First-principles data

With LDA, we obtain for AlB2N3 (Amm2) a volume of 10 Å3/atom.
Calculations on HfZrO4 (R-3m) (at 4.5 GPa) with SCAN yield a directional harmonic mean hole mass ⟨1/mh*⟩⁻¹ of 0.704 m₀.
Calculations on Cs₂Au₂I₃Cl₃ (No. 42) (uniaxial [001] strain of -1.2%) with HSE06@PBE yield a theoretical lowest direct bandgap of 1.106 eV.
Calculations on Ga₂TeSe (No. 160) with revPBE+D3 yield a theoretical energy band gap of 0.3 eV. In the lab, GaTe0.5Se0.5 (alloy, monoclinic, C2/m) shows a band gap of 1.8 eV (nanostructure, photoluminescence).
Calculations on KZnAs (F-43m) with PBEsol (remark: doubtful: the cell is unstable against strain in DFT) yield an elastic constant C11 of 70.21 GPa, an elastic constant C12 of 16.03 GPa and an elastic constant C44 of -21.06 GPa.
Calculations on GeSi₃ (No. 10) ((100) biaxial strain, ε = -1.6%) with PBEsol yield a volume of 20 Å3/atom.
Calculations on Li2CaSnO4 (P-3m1) with PBE yield a theoretical energy band gap of 0.0 eV.
Calculations on MoSiC2 (P-4m2) (+3% biaxial strain in the (001) plane) with WC yield an average DOS within approximately ±0.2 eV of the Fermi level of 0.652 states/eV per atom and a ⟨vF⟩ of 3.983 10⁵ m/s.
With PBEsol, we obtain for Tl₂BiSbS₄ (No. 12) a volume of 25 Å3/atom.
Calculations on Ga₃PAsSb (No. 44) (uniaxial [001] strain of -1.2%) with GLLB-SC yield a conduction-band effective mass of 0.06 m₀.
Calculations on Zn₂SnGeO₆ (No. 146) ((0001) biaxial strain, ε = +1%) with PBE yield a relative change in the (0001) interplanar spacing of -0.716 %.
With PBE, we obtain for PbSi₃C₃Sn (No. 25) an average DOS within approximately ±0.2 eV of the Fermi level of 0.164 states/eV per atom.